With PET-MAD-S 1.6 (machine-learned potential), we obtain for Pb$_{2}$HgSnTeSe$_{3}$ (Pm, No. 6) (P = 1.5 GPa) a volume per atom of 28.1 Å³ per atom.

With PET-MAD-S 1.6 (machine-learned potential), we obtain for CsLiZrF6 (P312) (+1.5% biaxial strain in the (0001) plane) a volume per atom of 18.8 Å³ per atom.

With optPBE-vdW, we obtain for PbCd$_{2}$SnS$_{4}$ (Pmmm, No. 47) a volume per atom of 23.8 Å³ per atom.

With PET-OMAD-S (machine-learned potential), we obtain for LaAgZn$_{2}$Si (Imm2, No. 44) a volume per atom of 18.8 Å³ per atom.

Calculations on Ba2MnN3 (P-1) with PET-OMat-S (machine-learned potential) yield a volume per atom of 18.3 Å³ per atom.

With hybrid DFT (HSE06), we obtain for La$_{2}$NiZrO$_{6}$ (R-3, No. 148) (remark: not the ground state) a volume per atom of 13.0 Å³ per atom.

Measurements on C6H8N2O2 (P21/c) at ambient pressure find a volume of 9.31 Å³/atom (293 K, diffraction). Calculations on C6H8N2O2 (P21/c) (at 3 GPa) with HSE06+D3(BJ) yield a volume per atom of 7.5 Å³ per atom.

Calculations on HfSn$_{2}$WSe$_{8}$ (P3m1, No. 156) with rev-vdW-DF2 yield a volume per atom of 24.6 Å³ per atom.

Measurements on unstrained ZnS (8-layer polytype, P63mc) find a volume of 19.71 Å³/atom (diffraction). With SevenNet-l3i5 (machine-learned potential), we obtain for 6H-ZnS (uniaxial [11-20] strain of +3%) a volume per atom of 20.5 Å³ per atom.

Calculations on AgIn$_{2}$AsSe$_{2}$ (I-4m2, No. 119) with WC yield a volume per atom of 27.6 Å³ per atom.

Calculations on Ti$_{3}$MoAl$_{2}$ (P-3m1, No. 164) (uniaxial [0001] strain of +0.75%) with DFT-PBEsol yield a volume per atom of 15.7 Å³ per atom.

Calculations on V$_{3}$MnGa$_{2}$C$_{2}$ (P-3m1, No. 164) (P-3m1-type order, 17% pairs of dissimilar atoms) with DFT-PBEsol yield a volume per atom of 11.5 Å³ per atom.

With MACE-MPA-0 (machine-learned potential), we obtain for La$_{18}$Ir$_{3}$CoNi$_{2}$ (P-1, No. 2) a volume per atom of 34.1 Å³ per atom.

Calculations on Zr$_{6}$RuSi$_{2}$ (P-62m, No. 189) with DFT (LDA) yield a volume per atom of 18.7 Å³ per atom.

When Pb2YSbO6 (C2/c) is measured, the volume is 14.33 Å³/atom (300 K, diffraction). Calculations on Pb$_{2}$YSbO$_{6}$ (Fm-3m, No. 225) with MACE-MPA-0 (machine-learned potential) yield a volume per atom of 14.9 Å³ per atom.

With vdW-DF-C09, we obtain for CaZnSSe (P6$_{3}$mc, No. 186) a volume per atom of 26.8 Å³ per atom.

Calculations on Mo$_{3}$S$_{4}$Se$_{2}$ (Cm, No. 8) ((001) in-plane biaxial strain of -1.5%) with GFN1-xTB (tight binding) (remark: doubtful: it relaxed to a cell whose proportions differ from the given one's by over 8%) yield a volume per atom of 18.1 Å³ per atom.

With PET-OMAD-S (machine-learned potential), we obtain for YHfPt2 (P4/mmm) a volume per atom of 19.4 Å³ per atom.

With HISS, we obtain for ordered MoTa$_{0.5}$Nb$_{0.5}$As$_{3}$ (Cm, No. 8) (P = 3 GPa) a volume per atom of 17.4 Å³ per atom.

With TPSS, we obtain for CsAlTe$_{2}$ (Immm, No. 71) (P = 8 GPa) a volume per atom of 30.8 Å³ per atom.

With PET-OMat-S (machine-learned potential), we obtain for Cu$_{2}$HgSiSSe$_{3}$ (Cm, No. 8) a volume per atom of 22.3 Å³ per atom.

When unstrained Fe2O3 (R-3c) is measured, the volume is 10.04 Å³/atom (diffraction). Calculations on post-perovskite Fe2O3 (Cmcm) (-2.4% biaxial strain in the (010) plane) with PET-OMat-S (machine-learned potential) yield a volume per atom of 9.6 Å³ per atom.

Calculations on YInCu2Te4 (P2/m) with DFT (r2SCAN) yield a volume per atom of 28.2 Å³ per atom.

With PET-OMat-S (machine-learned potential), we obtain for Y$_{2}$CoNi$_{3}$Si$_{4}$ (P-4m2, No. 115) a volume per atom of 14.8 Å³ per atom.